We ran PBE+D3(BJ) on Sb<sub>2</sub>Te<sub>2</sub>S (R3m) and found that its crystal density is 6.200 g/cm³, its mean distance to the closest neighbouring atom is 2.899 Å, its lattice parameter along the a axis is 4.145 Å, its unit-cell parameter c is 28.66 Å and its mean distance between the Sb site and its first-shell neighbors is 2.962 Å.
When SiGe (Cm) ([100] axis strained uniaxially by -3%) is calculated with LDA, the total energy per atom referenced to zero strain is 8.619 meV atom⁻¹ and the uniaxial stress σ (positive in tension) is -4.317 GPa.
We ran PET-OMat-S (machine-learned potential) on pyrite-type platinum diphosphide (Pa-3) (-1.5% equibiaxial strain in (001)) and found that its average volume per atom is 15.4 Å3/atom. In experiments on unstrained PtP2 (Pa-3), the volume is 15.40 Å³/atom (diffraction).
We ran PET-OMat-S (machine-learned potential) on TiNbS<sub>4</sub> (Cmmm) and found that its average volume per atom is 20.3 Å3/atom.
When Zr<sub>2</sub>NbN<sub>3</sub> (I4/mmm) ([001] axis strained uniaxially by +1.5%) is calculated with vdW-DF2, the density of states within about 0.2 eV of the Fermi energy is 0.409 states/eV per atom.
We ran PBEsol on a freestanding sheet of HfZrS<sub>2</sub>Se<sub>2</sub> (under an in-plane biaxial strain of -1.5%) and found that its calculated band gap is 0.43 eV.
When TaNb<sub>3</sub>O<sub>8</sub> (Pmmm) (+1.5% equibiaxial strain in (001)) is calculated with r2SCAN (remark: doubtful), the total energy per atom referenced to zero strain is 9.112 meV atom⁻¹.
We ran PET-MAD-S 1.6+D3(BJ) (machine-learned potential) on In<sub>4</sub>GaPSb<sub>4</sub> (Cm) and found that its incompressibility is 49 GPa.
When Ba2SmCu3O7 (Pmmm) (+2.4% biaxial strain in the (001) plane) is calculated with PBEsol, the average volume per atom is 13.4 Å3/atom. Measurements on unstrained Ba2SmCu3O7 (Pmmm) find a volume of 13.57 Å³/atom (diffraction).
When Cu2Ag5In3 (Pm) (at 6 GPa) is calculated with WC, the calculated band gap is 0.00 eV.
When hcp Al (P63/mmc) is calculated with SevenNet-l3i5 (machine-learned potential), the lowest zone-center optical phonon frequency (negative if imaginary) is 123.5 cm-1.
When thallium(I) hexafluorosilicate (Fm-3m) (-2% equibiaxial strain in (111)) is calculated with rev-vdW-DF2, the total energy per atom referenced to zero strain is 1.700 meV atom⁻¹ and the avg. in-plane stress (+ = tension) is -0.837 GPa.